Calculated properties

When Li2AgPS4 (I-42m, tetragonal) (+4.5% [100]/[001] shear strain) is calculated with DFT-PBEsol, the lowest optical-branch frequency at the BZ center (negative for an imaginary mode) is 50.29 cm-1.
We ran optB88-vdW on In4BiSb3 (P-43m) (+2.4% uniaxial strain along [001], other dimensions held) and found that its lowest optical-branch frequency at the BZ center (negative for an imaginary mode) is 23.94 cm-1.
We ran DFT-HSE06 on hafnium chromium nitride (HfCr2N) (P4/nmm, tetragonal) and found that its lowest optical-branch frequency at the BZ center (negative for an imaginary mode) is 43.44 cm-1.
When tin silicide (Sn9Si) (R3m, rhombohedral) is calculated with PET-MAD-S 1.6 (machine-learned potential), the lowest optical-branch frequency at the BZ center (negative for an imaginary mode) is 27.32 cm-1.
When MgHgZn2Se4 (P-4m2) is calculated with WC, the lowest optical-branch frequency at the BZ center (negative for an imaginary mode) is 26.25 cm-1.
We ran DFT-r2SCAN on α-tin monosulfide (Pnma, orthorhombic) (-1.2% biaxial strain parallel to (010)) and found that its lowest optical-branch frequency at the BZ center (negative for an imaginary mode) is 41.56 cm-1, its isotropic average of the lattice thermal conductivity tensor at room temperature is 2.625 W/m·K and its directionally averaged lattice thermal conductivity at room temperature without isotope scattering is 2.693 W/m·K. As measured, unstrained SnS (Pnma) has a thermal conductivity of 1.23 W/(m K) (polycrystal, 295 K, less the electrons' part, laser flash).
We ran DFT-r2SCAN on tantalum ruthenium silicide (TaRu5Si4) (P4/mmm, tetragonal) (P = 8 GPa) and found that its lowest optical-branch frequency at the BZ center (negative for an imaginary mode) is 40.87 cm-1.
When CoBaS2O8 (C2/m, monoclinic) is calculated with DFT-HSE06, the lowest optical-branch frequency at the BZ center (negative for an imaginary mode) is -265.9 cm-1.
When intermetallic Pd2CuSn4 (R-3m, rhombohedral) is calculated with HSE12, the lowest optical-branch frequency at the BZ center (negative for an imaginary mode) is 51.52 cm-1.
When calcium rhodium copper nitride (Ca2RhCuN) (P4/mmm, tetragonal) is calculated with SG4, the lowest optical-branch frequency at the BZ center (negative for an imaginary mode) is 27.93 cm-1.
When titanium niobium aluminum carbide (TiNb2AlC2) (P63/mmc, hexagonal) is calculated with PET-MAD-S 1.6 (machine-learned potential), the lowest optical-branch frequency at the BZ center (negative for an imaginary mode) is 76.75 cm-1.
When ZnCdSeTe (I212121, orthorhombic) is calculated with DFT-HSE06, the lowest optical-branch frequency at the BZ center (negative for an imaginary mode) is 48.37 cm-1.